First-principles data

compound, symmetry, system, functional, remark, result, experiment
orthorhombic Fe-Co-Pt compound FeCo2Pt3, Cmmm, -, DFT (r2SCAN), -, maximum local moment m_max 3.39 Bohr magnetons; magnetic polarization J 1.21 T; absolute DOS spin polarization at EF 55 %; min(E_non-FM) − EFM 9 meV per magnetic atom, -
BiMg2ScO6, R3, -, DFT (r2SCAN), -, compression modulus 146 GPa, -
tetragonal Mg-Pt-In compound MgPt4In, I4/mmm, -, DFT (PBEsol), -, net magnetic moment μ 0.00 μB/atom, -
LiSi6N4, Cc, -, DFT (r2SCAN), -, D_calc 2.68 g/cc; formation energy with respect to competing phases 61 meV atom⁻¹; atomization energy per atom 5.30 eV per atom, -
(310) tetragonal ordered Sn0.2Ge0.8 surface, I4_1/a, -, r²SCAN+rVV10, -, vacuum work function 4.61 eV, -
(100) orthorhombic ordered Hg0.25Cd0.75Te0.5Se0.5 surface, Pmn2_1, -, r²SCAN+rVV10, -, surface energy γ 0.33 J/m², -
hexagonal Rb-K-Pt compound RbK2Pt8, P6_3/mmc, -, DFT (r2SCAN), -, compression modulus 122 GPa, -
27H-silicon carbide, -, -, DFT (r2SCAN), -, volume per atom 10.4 Å³/atom, SiC (R3m): volume 10.36 Å³/atom (diffraction)
tetragonal HfGeO4 (hafnium germanate), I4_1md, -, "r²SCAN, of the electrons alone, at long wavelengths", -, n 2.092; birefringence δ 0.096, -
Sr3GeSe4, I-43m, -, r²SCAN+rVV10, -, D_calc 4.72 g/cc; formation energy with respect to competing phases 90 meV atom⁻¹; atomization energy per atom 4.35 eV per atom, -
monoclinic Sr3Ge2As4, C2/c, -, DFT (r2SCAN), -, compression modulus 46 GPa, -
(100) cubic Mg-Ta-Zn compound MgTaZn6 surface, Fm-3m, -, DFT (r2SCAN), -, vacuum work function 4.19 eV, -
Zr8Ru2N5, P-3m1, -, DFT (r2SCAN), -, computed band gap Eg 0.00 eV, -
cubic NiGe2 (nickel digermanide), Fm-3m, -, DFT (r2SCAN), -, computed band gap Eg 0.00 eV, -
rhombohedral CePmN2 (cerium promethium nitride), R-3m, -, DFT (r2SCAN), -, compression modulus 140 GPa, -
rhombohedral Ti9Cd2Tl2Al2C5, R3m, -, r²SCAN+rVV10, -, formation energy -0.68 eV per atom, -
(061) orthorhombic La-Cu-Pb compound La2Cu2Pb surface, Cmmm, -, DFT (r2SCAN), -, vacuum work function 3.25 eV, -
(010) monoclinic CdSc4Hf(AsO4)6 surface, C2, -, DFT (r2SCAN), -, surface energy γ 0.70 J/m², -
hexagonal ThIrAlH2 (thorium iridium aluminum hydride), P6_3/mmc, -, DFT (r2SCAN), -, D_calc 10.89 g/cc; atomization energy per atom 5.00 eV per atom; electronic density of states at the Fermi level N(EF) 0.492 per eV per atom, -
monoclinic Nd7Sc8ThO24 (neodymium scandium thorium oxide), Pm, (101) facet, DFT (r2SCAN), -, surface energy γ 1.30 J/m², -
CsSc2Zr4N7, P-6m2, -, r²SCAN+rVV10, -, formation energy -1.81 eV per atom, -
orthorhombic MgBePtO4 (magnesium beryllium platinum oxide), Pnma, -, DFT (r2SCAN), -, D_calc 6.99 g/cc; formation energy with respect to competing phases 5 meV atom⁻¹; atomization energy per atom 5.21 eV per atom, -
cubic Fe-Pd compound Fe2Pd, Fd-3m, -, DFT (r2SCAN), -, maximum local moment m_max 2.91 Bohr magnetons; magnetic polarization J 1.78 T; absolute DOS spin polarization at EF 52 %; min(E_non-FM) − EFM 183 meV per magnetic atom, -
tetragonal HgIn2TiS6 (mercury indium titanium sulfide), I4_1/amd, Ag_i center, r²SCAN+rVV10, may include the filling of a band, E_bind (single Ag interstitial) 0.96 eV, -